- Pb<sub>3</sub>SnO<sub>6</sub> (space group R-3), substitutional bismuth on the tin site, 1/4 substitution: DFT-r2SCAN lattice constant a 5.973 Å, lattice constant c 14.35 Å, mean distance from the doped site to its 6 nearest neighbours 2.139 Å, change in volume per atom 2.576 %
- Cu2O (space group Pn-3m), Ga substituting for Cu, 1 in 16: DFT-r2SCAN lattice constant a 4.297 Å, mean distance from the doped site to its 2 nearest neighbours 2.189 Å
- CuC<sub>4</sub>NH<sub>3</sub>I (space group P-1): HSE06+D3 lattice constant a 4.310 Å, lattice constant b 7.719 Å, lattice constant c 9.000 Å, density 3.218 g/cm³, mean distance to the nearest neighbour 1.385 Å, mean spacing of the layers 6.812 Å [experiment: a = 4.311, b = 7.751, c = 9.098 Å (single crystal, 294 K, single-crystal X-ray diffraction, on the paper's own axes)]
- Ti5RhSb2 (space group I4/mcm): DFT-r2SCAN lattice constant a 10.44 Å, lattice constant c 5.220 Å, density 6.834 g/cm³, mean distance to the nearest neighbour 2.670 Å, shortest distance between two atoms 2.610 Å [experiment: a = 10.486, c = 5.314 Å (diffraction)]
- Cd<sub>2</sub>ZnS<sub>2</sub>Se (space group P1), substitutional mercury on the cadmium site (site 4 of 4), 1/8 substitution: DFT-r2SCAN lattice constant a 4.078 Å, lattice constant b 7.126 Å, lattice constant c 10.89 Å, mean distance from the doped site to its 4 nearest neighbours 2.613 Å, change in volume per atom 0.185 %
- Y<sub>3</sub>SnC (space group R-3m), substitutional oxygen on the carbon site, 1/7 substitution: DFT-r2SCAN lattice constant a 6.885 Å, lattice constant c 8.432 Å, mean distance from the doped site to its 6 nearest neighbours 2.448 Å, change in volume per atom -1.103 %
- Mn5Si3-type Zr<sub>5</sub>Si<sub>3</sub>, substitutional bismuth on the zirconium site (8-fold site), doped with 3.33% bismuth: DFT-r2SCAN lattice constant a 8.023 Å, lattice constant c 5.581 Å, mean distance from the doped site to its 8 nearest neighbours 2.918 Å, change in volume per atom 0.853 %
- Pt<sub>8</sub>Ag (space group I4/mmm): DFT-r2SCAN lattice constant a 10.17 Å, lattice constant c 2.722 Å, density 19.67 g/cm³, mean distance to the nearest neighbour 2.722 Å, shortest distance between two atoms 2.722 Å
- BeCd<sub>3</sub>S<sub>4</sub> (space group I-42m): DFT-r2SCAN lattice constant a 5.634 Å, lattice constant c 11.12 Å
- InSnSb (space group P3m1): DFT-r2SCAN lattice constant a 4.337 Å, lattice constant c 5.441 Å
- Pt<sub>3</sub>NiO<sub>8</sub>, isolated sheet: DFT-PBEsol lattice constant a 6.074 Å, height between the outermost atoms 1.959 Å
- L21 TiFe<sub>2</sub>Ga: DFT-r2SCAN (remark: doubtful) lattice constant a 5.963 Å, density 7.184 g/cm³, mean distance to the nearest neighbour 2.582 Å, shortest distance between two atoms 2.582 Å [experiment: a = 5.854 Å (diffraction)]
- In<sub>5</sub>Al<sub>2</sub>P<sub>7</sub> (space group P1), substitutional silicon on the aluminum site (site 1 of 2), 1/4 substitution: DFT-r2SCAN lattice constant a 4.116 Å, lattice constant b 7.051 Å, lattice constant c 12.18 Å, mean distance from the doped site to its 4 nearest neighbours 2.312 Å, change in volume per atom -0.334 %
- NiSnSb (space group R-3m), substitutional indium on the tin site, doped with 25% indium: DFT-r2SCAN lattice constant a 4.466 Å, lattice constant c 21.49 Å, mean distance from the doped site to its 4 nearest neighbours 2.738 Å, change in volume per atom -0.925 %
- InGa<sub>2</sub>As<sub>3</sub> (space group P1): DFT-r2SCAN lattice constant a 5.810 Å, lattice constant b 7.101 Å, lattice constant c 8.232 Å
- In<sub>4</sub>Al<sub>3</sub>As<sub>4</sub>Sb<sub>3</sub> (space group Cm), substitutional tin on the aluminum site (next to 3 As and 1 Sb), 1/9 substitution: DFT-r2SCAN lattice constant a 7.550 Å, lattice constant b 4.359 Å, lattice constant c 24.97 Å, change in volume per atom 1.315 %
- Mn<sub>2</sub>CoGe (space group F-43m), substitutional aluminum on the germanium site, 1/8 substitution: DFT-r2SCAN (remark: doubtful: the run may have ended in a false, metastable or unconverged electronic or spin state) lattice constant a 5.948 Å, mean distance from the doped site to its 8 nearest neighbours 2.589 Å, change in volume per atom -0.057 %
- Ga3Al2B3P8 (space group P222): DFT-r2SCAN lattice constant a 5.070 Å, lattice constant b 5.099 Å, lattice constant c 10.44 Å
- Cs<sub>3</sub>RbAu<sub>2</sub>P<sub>2</sub> (space group Pm): DFT-HSE06 lattice constant a 6.544 Å, lattice constant b 6.725 Å, lattice constant c 6.728 Å, density 5.594 g/cm³, mean distance to the nearest neighbour 3.009 Å, mean distance from Rb to its 15 nearest neighbours 3.954 Å
- full-Heusler Co<sub>2</sub>FeAl, substitutional cadmium on the cobalt site, 1/16 substitution: DFT-PBEsol lattice constant a 5.678 Å, mean distance from the doped site to its 8 nearest neighbours 2.560 Å, change in volume per atom 2.761 %
- KAgSiF<sub>6</sub> (space group P312): DFT-r2SCAN lattice constant a 5.735 Å
- Ti<sub>2</sub>Pt<sub>9</sub>In (space group P4/mmm): DFT-r2SCAN lattice constant a 3.950 Å, lattice constant c 11.87 Å
- Pb<sub>6</sub>SSe<sub>3</sub>Te<sub>2</sub> (space group P4mm): DFT-HSE06 lattice constant a 4.433 Å, lattice constant c 18.99 Å
- Pd<sub>2</sub>Si (palladium silicide) (space group P31m), substitutional cobalt on the palladium site (4-fold site), 1/18 substitution: DFT-r2SCAN lattice constant a 6.401 Å, lattice constant c 3.527 Å, mean distance from the doped site to its 4 nearest neighbours 2.282 Å, change in volume per atom -1.246 %